First-principles data

When AlVO4 in C2/m, No. 12 is calculated with GW (G₀W₀@HSE06), the calculated VBM–CBM gap is 4.81 eV.
We ran HSE06 on MgIn2Se4 in I422, No. 97 and found that its calculated VBM–CBM gap is 0.57 eV.
We ran SevenNet-0 (machine-learned potential) on NbPdSi in P63/mmc, No. 194 (remark: without LO-TO splitting) and found that its highest optical phonon frequency at Γ is 307 cm-1.
When BaWAs3 in C2/m, No. 12 is calculated with PET-OMAD-S (machine-learned potential), the cell volume per atom is 28.0 Å³ per atom.
We ran MACE-MPA-0 (machine-learned potential) on Sr2CaWO6 in I4/m, No. 87 and found that its cell volume per atom is 14.4 Å³ per atom. When Sr2CaWO6 (P21/c) is measured, the volume is 13.84 Å³/atom (293 K, diffraction).
When rutile (TiO2) (at 2.5 GPa) is calculated with HSE06 (remark: without LO-TO splitting), the highest optical phonon frequency at Γ is 841 cm-1. Measurements on TiO2 (rutile, P42/mnm) at ambient pressure find a highest zone-centre phonon of 826 cm⁻¹ (Raman).
When PdCuSbO in P4/nmm (on the lattice of PdCuAsO) is calculated with MACE-MPA-0 (machine-learned potential) (remark: without LO-TO splitting), the highest optical phonon frequency at Γ is 561 cm-1.
When ZrPt2Ag in P4/mmm, No. 123 is calculated with HSE06, the calculated VBM–CBM gap is 0.00 eV.
When CaCuNiP2 in I-4m2, No. 119 is calculated with r2SCAN, the lattice parameter a is 3.927 Å, the c-axis length is 9.484 Å, the ρ is 5.092 g/cm3 and the mean nearest-neighbour distance is 2.440 Å.
We ran TM on Sr2AuAs in Fm-3m, No. 225 and found that its cell volume per atom is 26.9 Å³ per atom.
We ran r2SCAN on BaMnNiSbAs in C2221, No. 20 and found that its enthalpy of formation is -0.70 eV atom⁻¹.
When ordered ZrS0.75Se0.25Te in P3m1, No. 156 (on the lattice of Sn4S3SeTe4) is calculated with HSE06, the calculated VBM–CBM gap is 0.29 eV.